| Compound | Symmetry | Case | Method | Remark | Result | experiment |
|---|---|---|---|---|---|---|
| Pb2Ge3C | P3m1 | lattice parameters set to Sn2Ge3C values | r²SCAN | - | density of states within about 0.2 eV of the Fermi level 0.150 states/eV per atom | - |
| ScCr2Ge2 | I4/mmm | - | optB88-vdW | - | magnetic moment 0.00 μB/atom | - |
| ordered Sn0.4Si0.2Ge0.4 | R3m | under biaxial strain of +2.4% in the (0001) plane, other dimensions fixed | GFN1-xTB (tight binding) | - | energy relative to the unstrained cell 10.95 meV/atom; mean in-plane stress, positive in tension 2.520 GPa | - |
| Ag2Cu3Al5 | Cm | - | GGA-PBEsol | - | volume 15.0 Å³/atom | - |
| AgSb2F12 | P-1 | - | r²SCAN+D3(BJ)-ATM+SOC | doubtful: it includes the strain energy of another functional's geometry | formation energy -2.21 eV/atom | - |
| Ta4Mo3 | I4mm | - | PET-OMAD-S (machine-learned potential) | - | formation energy -0.12 eV/atom | - |
| Hf6PtSn | P-3 | - | PET-MAD-S 1.6 (machine-learned potential) | - | volume 20.5 Å³/atom | - |
| LaSiO | R-3m | - | MS1 | - | electron effective mass 0.36 m_e | - |
| Nb3CrC3 | R3m | - | MACE-MPA-0 (machine-learned potential) | - | bulk modulus 302 GPa | - |
| ordered Zr1.5Ti0.5CSn | P3m1 | uniaxial strain ∥ [11-20]: +1.2% | HSE | - | computed band gap 0.00 eV | - |
| Sr2CoGe | R3m | - | HSE | - | density of states within about 0.2 eV of the Fermi level 0.656 states/eV per atom; mean Fermi velocity 3.668 10⁵ m/s | - |
| NaAg2AlCl6 | R3 | +0.8% (10-10) biaxial strain | GGA-PBEsol | - | energy relative to the unstrained cell 0.076 meV/atom; mean in-plane stress, positive in tension 0.314 GPa | - |
| Ca5B3O9F | Cm | - | SevenNet-l3i5+D3(BJ) (machine-learned potential) | - | volume 12.6 Å³/atom | volume = 12.59 Å³/atom (diffraction) |
| Ga6PAs5 | R3 | - | PET-MAD-S 1.6 (machine-learned potential) | without LO-TO splitting | highest zone-center phonon 334 cm-1 | - |
| Hf2InP | P63/mmc | +1.5% biaxial strain in the (0001) plane | SCAN | - | density of states within about 0.2 eV of the Fermi level 0.301 states/eV per atom | - |
| wurtzite-derived BeSiN2 | - | under biaxial strain of -1.5% in the (010) plane, other dimensions fixed | GGA-PBEsol | - | hole mass (harmonic mean over directions) 0.760 m_e; energy relative to the unstrained cell 7.302 meV/atom; mean in-plane stress, positive in tension -9.350 GPa | - |